First-principles data

## Cd6ZnS7 in R3m, #160
GGA-PBEsol results
remark: doubtful
mean electronic dielectric constant ε∞: 6.407
orientationally averaged refractive index in the long-wavelength limit: 2.531

## MgCd2ZnTe4 in Cm, #8
GGA-PBEsol results
remark: doubtful
mean electronic dielectric constant ε∞: 7.830
orientationally averaged refractive index in the long-wavelength limit: 2.798

## AgCuAl2S4 in I-42m, #121
r2SCAN+D3(BJ) results
mean electronic dielectric constant ε∞: 5.671
orientationally averaged refractive index in the long-wavelength limit: 2.381

## MgInAlSe3S in P1, #1
r²SCAN results
mean electronic dielectric constant ε∞: 5.107
orientationally averaged refractive index in the long-wavelength limit: 2.260

## KTlCu2BrCl3 in P1, #1
GGA-PBEsol results
mean electronic dielectric constant ε∞: 4.003
orientationally averaged refractive index in the long-wavelength limit: 2.001

## NaLi4NBr2 in R-3m, #166
r2SCAN+D4 results
mean electronic dielectric constant ε∞: 3.558
orientationally averaged refractive index in the long-wavelength limit: 1.886
birefringence (ne − no): 0.001

## Sr3Al2As4 in C2/c, #15, at a pressure of 1.5 GPa
GGA-PBEsol results
remark: doubtful
mean electronic dielectric constant ε∞: 9.698
orientationally averaged refractive index in the long-wavelength limit: 3.114

## Mg4TaNbN6 in Cm, #8
GGA-PBEsol results
mean electronic dielectric constant ε∞: 5.531
orientationally averaged refractive index in the long-wavelength limit: 2.352

## ScCuSe2 in P-421m, on the lattice of ScCuS2
r2SCAN+D3(BJ) results
remark: doubtful
mean electronic dielectric constant ε∞: 11.91
orientationally averaged refractive index in the long-wavelength limit: 3.451

## Rb2ZrCl2Br4 in C2/m, +1% uniaxial strain along [010]
r²SCAN results
mean electronic dielectric constant ε∞: 3.138
orientationally averaged refractive index in the long-wavelength limit: 1.771

## Ra4SrO5 in I4/m, #87, lattice fixed to that of Ba4SrO5
SOGGA results
mean electronic dielectric constant ε∞: 4.534
orientationally averaged refractive index in the long-wavelength limit: 2.129
birefringence (ne − no): 0.026

## Cs2CaCdP2 in P-4m2, #115
GGA-PBEsol results
remark: doubtful
mean electronic dielectric constant ε∞: 7.454
orientation-averaged phonon thermal conductivity at 300 K: 1.362 W/m·K
phonon thermal conductivity κph in the plane normal to c at 300 K: 1.680 W/m·K
c-axis lattice thermal conductivity at 300 K: 0.727 W/m·K
average κL at 300 K (isotopically pure): 1.368 W/m·K
orientationally averaged refractive index in the long-wavelength limit: 2.730

## Y4TeSe3F4 in Cm
GGA-PBEsol results
remark: doubtful
mean electronic dielectric constant ε∞: 6.384
orientationally averaged refractive index in the long-wavelength limit: 2.527

## Ca2MgTe2S in Immm, #71
r²SCAN results
mean electronic dielectric constant ε∞: 5.762
orientationally averaged refractive index in the long-wavelength limit: 2.400

## Rb5NaSOTe in P4mm
GGA-PBEsol results
remark: doubtful
mean electronic dielectric constant ε∞: 3.284
orientationally averaged refractive index in the long-wavelength limit: 1.812

## BaSr5Si2O10 in Fmm2, #42, (001) biaxial strain, ε = -1.2%
SOGGA11 results
mean electronic dielectric constant ε∞: 3.555
orientationally averaged refractive index in the long-wavelength limit: 1.885

## In2S3 in C2/m, +1% biaxial strain in the (001) plane
GGA-PBEsol results
remark: doubtful
mean electronic dielectric constant ε∞: 8.415
orientationally averaged refractive index in the long-wavelength limit: 2.901
observed: In2S3 (γ, P-3m1): refractive index = 2.84 (300 K, Sb-doped); unstrained In2S3 (I41/amd): electronic permittivity = 6.5

## Cs2RbTlPd2S4 in Cm, +3.38% shear strain between [001] and [010]
GGA-PBEsol results
remark: doubtful
mean electronic dielectric constant ε∞: 7.460
orientationally averaged refractive index in the long-wavelength limit: 2.731

## Pd2P4SO11 in P2, #3
r²SCAN results
mean electronic dielectric constant ε∞: 3.299
orientationally averaged refractive index in the long-wavelength limit: 1.816

## Cs3H2F in Fmmm
r²SCAN results
mean electronic dielectric constant ε∞: 2.702
orientationally averaged refractive index in the long-wavelength limit: 1.644

## NaAlPH in P63mc, #186, at a pressure of 5 GPa
AK13 results
mean electronic dielectric constant ε∞: 4.520
orientationally averaged refractive index in the long-wavelength limit: 2.126
birefringence (ne − no): -0.410

## BaSnO3 in R-3c, #167
r²SCAN results
mean electronic dielectric constant ε∞: 4.349
orientationally averaged refractive index in the long-wavelength limit: 2.085
observed: BaSnO3 (cubic perovskite, Pm-3m): electronic permittivity = 4.3 (single crystal, 300 K, spectroscopic ellipsometry), refractive index = 2.09 (single crystal, at 600 nm)

## Cs4RbAgO2Te in P4/mmm, #123
r²SCAN results
mean electronic dielectric constant ε∞: 3.401
orientationally averaged refractive index in the long-wavelength limit: 1.844

## K3NaCl4 in Cmmm
LDA results
mean electronic dielectric constant ε∞: 2.454
orientationally averaged refractive index in the long-wavelength limit: 1.566

## cubic CdS in F-43m, #216, uniaxial strain ε = +2.4% along [111]
r2SCAN+D4 results
mean electronic dielectric constant ε∞: 5.518
orientationally averaged refractive index in the long-wavelength limit: 2.349
observed: unstrained CdS (hawleyite, F-43m): refractive index = 2.5 (at 589 nm); unstrained CdS (zincblende, F-43m): electronic permittivity = 5.27

## Ga2Te3 in I41md, #109
GGA-PBEsol results
remark: doubtful
mean electronic dielectric constant ε∞: 8.335
orientationally averaged refractive index in the long-wavelength limit: 2.887

## Cs2RbAuC4N4 in Cc, #9
GGA-PBEsol results
mean electronic dielectric constant ε∞: 2.703
orientationally averaged refractive index in the long-wavelength limit: 1.644

## BaSrO4 in Pmmn, #59, 2/2 superlattice
GGA-PBEsol results
mean electronic dielectric constant ε∞: 3.390
orientationally averaged refractive index in the long-wavelength limit: 1.841

## Fr2K2OCl2 in I4/mmm
LDA results
remark: doubtful
mean electronic dielectric constant ε∞: 3.150
orientationally averaged refractive index in the long-wavelength limit: 1.775

## Ti3Pt3Ge2Si in I-4m2, #119
r²SCAN results
remark: doubtful
mean electronic dielectric constant ε∞: 17.06
orientationally averaged refractive index in the long-wavelength limit: 4.131

## Au2SbAsS4 in P1, -1% biaxial strain in the (010) plane
GGA-PBEsol results
remark: doubtful
mean electronic dielectric constant ε∞: 10.90
orientationally averaged refractive index in the long-wavelength limit: 3.301

## K2GaCl5 in I4mm, #107
BLYP results
mean electronic dielectric constant ε∞: 2.432
orientationally averaged refractive index in the long-wavelength limit: 1.559
birefringence (ne − no): -0.062